the RPA on formation and cohesion (on r2SCAN's orbitals) predicts that ScTi2Al5 (space group No. 139) (remark: from hcp Ti) has a formation energy by the RPA of -0.446 eV per atom.
the RPA on formation and cohesion (on r2SCAN's orbitals) predicts that ScIn (space group P4/mmm) (remark: from fcc In) has a formation energy by the RPA of -0.47 eV per atom.
the RPA on formation and cohesion (on r2SCAN's orbitals) predicts that hexagonal MnNiGe (remark: from α-Mn) has a formation energy by the RPA of -0.301 eV per atom.
the RPA on formation and cohesion (on r2SCAN's orbitals) gives CaAl2O(BO3)2 (space group R-3c) a formation energy by the RPA of -3.13 eV per atom and a cohesive energy by the RPA of 6.16 eV per atom.
the RPA on formation and cohesion (on r2SCAN's orbitals) predicts that Co3Ni (space group Pm-3m) (remark: from ferromagnetic hcp Co) has a formation energy by the RPA of -0.015 eV per atom.
the RPA on formation and cohesion (on r2SCAN's orbitals) gives betaII-dilithium manganese silicate (remark: from α-Mn and O2 molecules) a formation energy by the RPA of -2.611 eV per atom.
Experimentally, CuGaTe2 (I-42d) has a formation enthalpy of -168.2 kJ/mol and a cohesive energy of 3.239 eV per atom (heat of atomization). the RPA on formation and cohesion (on r2SCAN's orbitals) predicts that chalcopyrite copper gallium ditelluride has a formation energy by the RPA of -0.39 eV per atom and a cohesive energy by the RPA of 2.99 eV per atom.
the RPA on formation and cohesion (on r2SCAN's orbitals) gives Cs2LiGaF6 (space group No. 164) a formation energy by the RPA of -3.04 eV per atom.
Experiment gives Cu3SbS4 (I-42m) a formation enthalpy of -248 kJ/mol, or -0.321 eV/atom (powder, 298 K, EMF). the RPA on formation and cohesion (on r2SCAN's orbitals) gives famatinite Cu3SbS4 a formation energy by the RPA of -0.30 eV per atom and a cohesive energy by the RPA of 3.23 eV per atom.
the RPA on formation and cohesion (on r2SCAN's orbitals) gives CaCo2H6 (space group No. 191) (remark: from ferromagnetic hcp Co) a formation energy by the RPA of -0.13 eV per atom.
the RPA on formation and cohesion (on r2SCAN's orbitals) gives Ca2LaPt2 (space group No. 148) a formation energy by the RPA of -0.84 eV per atom.
the RPA on formation and cohesion (on r2SCAN's orbitals) predicts that HfSi2O6 (space group No. 15) has a formation energy by the RPA of -3.26 eV per atom and a cohesive energy by the RPA of 6.60 eV per atom.